Crystal  Space group  System  Functional  Volume per atom [Å³ per atom]  expt.
Ba1 F1 Ga1 Si1  #129  -  r²SCAN+D3(BJ)-ATM+SOC  21.4  -
ZnO  P63mc  +0.5% biaxial strain in the (11-20) plane  r²SCAN+D4  11.8  -
Au2 Hg1 Te2  #59  -  hybrid DFT (HSE06)  25.7  -
Al9 Ti2 Y1  #164  -  DFT (LDA)  16.0  -
Ag1 Au1 Ba2 Se2 Te4 Y2  #38  -  DFT-PBEsol  28.8  -
Ba1 Ca1 S3 Sr1  #12  -  HISS  27.7  -
Al2 La6 N1 O1  #225  -  PET-OMAD-S (machine-learned potential)  25.5  -
LiAuC2  P-6m2  -  MS2  16.1  -
Au2 In2 Pd1 Sb1  #160  -  DFT (r2SCAN)  22.6  -
Cl5 Cs1 Mg1 Rb2  #71  -  PET-OMat-S (machine-learned potential)  33.1  -
strontium selenide (SrSe)  #194  -  vdW-DF3-opt1  30.0  SrSe (Fm-3m): volume = 30.23 Å³/atom (diffraction)
zinc tin phosphide (ZnSnP2)  #115  +1% (001) biaxial strain  MS2  22.7  -
Si1 Ta1  #62  ε_[001] = +1%, uniaxial  DFT-PBEsol  15.1  -
Bi1 Sb3 Ti4 Zr4  #38  -  DFT (r2SCAN)  21.3  -
Hf1 Hg1 N2  #166  -  SOGGA  14.6  -
MgSnTe2  R-3m  at 2 GPa  DFT (r2SCAN)  28.3  -
Ga2Se2Te  I41md  +1% uniaxial strain along [001]  B3PW91  30.0  unstrained Ga2Se2Te (I41md): volume = 28.26 Å³/atom (diffraction)
S3 Sb2 Y4  #164  -  HSE06+D3(BJ)  26.0  -
K2NiF4-type dicalcium silicate  -  +2% (100) biaxial strain  DFT (r2SCAN)  10.9  unstrained Ca2SiO4 (P21/c): volume = 12.33 Å³/atom (diffraction)
Ir2 Ru1 Si2  #164  -  vdW-DF-cx  14.2  -
RbBaSbCl6  P312  -  AM05  38.7  -
Pb2 Se4 Te1 Zn3  #160  -  SevenNet-0 (machine-learned potential)  29.7  -
C1 Ga2 Ru2 Y1  #123  -  PET-OMat-S (machine-learned potential)  15.5  -
Ag8 Cr1  #139  -  MACE-MPA-0 (machine-learned potential)  17.9  -